Computed values

Q: What does r2SCAN give for rhombohedral AlB2Be2 in R-3m, #166?
A: The atomic volume is 9.0 A^3/atom.

Q: What does PBE give for rhombohedral Cu3Mg2Si in R-3m, #166?
A: The atomic volume is 14.4 A^3/atom.

Experiment gives O3Sm2 (C2/m) a volume of 14.97 Å³/atom (diffraction).
Task: estimate the PBE result for B-type O3Sm2.
Answer: atomic volume 15.3 A^3/atom

Q: What does r2SCANh give for KRuO3 in P63/mmc?
A: The atomic volume is 15.2 A^3/atom.

Task: estimate the r2SCAN+U+rVV10 result for tetragonal Cl2CsINi in P4/mmm, #123.
Answer: atomic volume 27.8 A^3/atom

In experiments on Mn3O4 (I41/amd), the volume is 11.22 Å³/atom (diffraction).
Q: What does r2SCAN+U give for tetragonal Mn3O4 in I-42m, #121?
A: The atomic volume is 13.3 A^3/atom.

Task: estimate the r2SCAN result for orthorhombic Ba2F6LiNa in Cmc21, #36.
Answer: atomic volume 17.4 A^3/atom

Q: What does r2SCAN give for triclinic Ga11Ge7Hg7P25 in P1, #1?
A: The atomic volume is 21.4 A^3/atom.

Q: What does HSE06 give for orthorhombic CuLiSe3Th in Cmcm, #63?
A: The atomic volume is 26.4 A^3/atom.

Q: What does r2SCAN+rVV10 give for monoclinic BiI3O3Sr3 in P21/m, #11?
A: The atomic volume is 29.1 A^3/atom.

Q: What does r2SCAN+D4 give for triclinic F4O2P2 in P-1, #2?
A: The atomic volume is 14.6 A^3/atom.

Q: What does r2SCAN+rVV10 give for C7Cl5F3 in Cm?
A: The atomic volume is 17.0 A^3/atom.

Task: estimate the r2SCAN result for tetragonal CoMnSn2Th in I4/mmm, #139.
Answer: atomic volume 21.2 A^3/atom

Q: What does r2SCAN+U give for trigonal Ba2CrO6Os in P-3m1, #164?
A: The atomic volume is 14.4 A^3/atom.

Task: estimate the PBE result for hexagonal Mg2NiSi in P63/mmc, #194.
Answer: atomic volume 16.0 A^3/atom

Task: estimate the r2SCAN+rVV10 result for orthorhombic BaBi4Cd3K in Cmc21, #36.
Answer: atomic volume 31.1 A^3/atom

Q: What does r2SCAN+D4 give for rhombohedral Bi2S2Te in R3m, #160?
A: The atomic volume is 29.0 A^3/atom.

Task: estimate the r2SCAN result for TlCrSe2 in P63/mmc.
Answer: atomic volume 23.5 A^3/atom

In the lab, MnO6Ta2 (Pbcn) shows a volume of 11.71 Å³/atom (diffraction).
Task: estimate the PBE result for monoclinic MnO6Ta2 in C2/m, #12.
Answer: atomic volume 13.0 A^3/atom

Q: What does r2SCAN give for orthorhombic B2CGd in Cmmm, #65?
A: The atomic volume is 11.1 A^3/atom.

Experimentally, Cl6Cs2Mo (Fm-3m) has a volume of 29.58 Å³/atom (293 K, diffraction).
Task: estimate the PBE result for vacancy-ordered double perovskite Cl6Cs2Mo.
Answer: atomic volume 33.1 A^3/atom

Experiment gives As3Co (Im-3) a volume of 17.26 Å³/atom (diffraction).
Q: What does r2SCAN give for skutterudite As3Co?
A: The atomic volume is 17.2 A^3/atom.

Q: What does PBE give for cubic IrMn2Pt in Fm-3m, #225?
A: The atomic volume is 14.5 A^3/atom.

Task: estimate the r2SCAN result for monoclinic CsHfO5Ta in P21/m, #11.
Answer: atomic volume 17.4 A^3/atom